Computed values

- Ag2CuPS4 (space group Fmm2): DD-RSH-CAM calculated bandgap 2.3 eV
- Cs2TlRhF6 (space group Fm-3m): WC formation energy per atom -2.4 eV per atom
- KHSO3 (space group P-1), on the lattice of KHSeO3: GGA-PBEsol (remark: doubtful) direction-averaged hole mass mh (harmonic mean) 3.995 m_0
- CaPdSi (space group P21/c): HSE12s atomic volume 20 Å³ per atom
- Pb4SSeTe2 (space group C2/m): AM05 formation energy per atom -0.5 eV per atom
- C5H10N2O7P2 (space group P-1): r²SCAN+D3(BJ) atomic volume 9 Å³ per atom [experimental value: volume 9.14 Å³/atom (298 K, diffraction)]
- InGa5Al2As8 (space group C2), at 4.5 GPa: GLLB-SC direction-averaged hole mass mh (harmonic mean) 0.182 m_0
- lanthanum copper oxysulfide (space group P4/nmm), on the lattice of LaCuOSe: GW (G0W0@HSE06) calculated bandgap 2.6 eV [experimental value: unstrained LaCuOS (P4/nmm): band gap 3.1 eV (298 K)]
- Y2AsPO6 (space group R3m): MACE-MPA-0+D3(BJ) (machine-learned potential) (remark: without LO-TO splitting) ω_max(Γ) 786 cm⁻¹
- CoPtFe6 (space group P-6m2): r²SCAN (remark: not the ground state) magnetic moment per atom 2.4 Bohr magnetons per atom
- TaNb2WS8 (space group Imm2): r²SCAN+rVV10 formation energy per atom -1.2 eV per atom
- Cu4Ge2SeSTe4 (space group Cm): r²SCAN lattice constant a 7.035 angstrom, length of lattice vector b 12.33 angstrom, lattice parameter c 7.035 angstrom, crystallographic density Dx 5.792 g/cm³, average nearest-neighbor distance ⟨dNN⟩ 2.415 angstrom, angle β between the conventional lattice vectors a and c 106.4 °
- C2N2 (space group Pbca): rev-vdW-DF2 atomic volume 16 Å³ per atom
- Ag3Zn (space group Pm-3m): LDA atomic volume 15 Å³ per atom
- Mg2C3 (space group Pnnm): AM05 (remark: doubtful) direction-averaged hole mass mh (harmonic mean) 1.276 m_0
- C6H6Br2As2O (space group P-1): HSE06+D3(BJ) calculated bandgap 1.4 eV
- Fe4AuGeC2 (space group P-6m2): PBEsol+SOC magnetic moment per atom 0.6 Bohr magnetons per atom
- ordered Si0.5Ge0.5 (space group I-4): HSE06 (remark: doubtful) CBM effective mass 0.25 m_0
- MnAu5Ag2 (space group I4/mmm): GGA-PBEsol aggregate compressional wave velocity VP 3.568 km/s, transverse acoustic velocity vT in polycrystalline form 1.526 km/s, Debye temperature from elastic wave velocities 201.4 K
- Zr6RuTeSe (space group P-6): GGA-PBEsol electronic density of states near the Fermi level (within about 0.2 eV) 0.804 states/eV per atom
- SbNO2H6 (space group Cmmm): r²SCAN+D3(BJ) formation energy per atom 0.6 eV per atom
- Ta2SnSe4 (space group Imm2), +1.2% biaxial strain in the (100) plane: GGA-PBEsol calculated bandgap 0.0 eV
- W2CrMn3 (space group R-3m): PET-OMat-S (machine-learned potential) elastic stiffness c44 76.04 GPa, Poisson's ratio νH in the Hill approximation 0.351, aggregate compressional wave velocity VP 5.267 km/s, transverse acoustic velocity vT in polycrystalline form 2.525 km/s, Debye temperature from elastic wave velocities 363.3 K
- Zr4Pt7Ge6 (space group Im-3m): PET-OMat-S (machine-learned potential) formation energy per atom -0.7 eV per atom